First-principles data

C15 ZrIr₂ / PET-OMat-S (machine-learned potential) / volume: 17.0 Å³ per atom; vs experiment: volume = 16.61 Å³/atom (diffraction)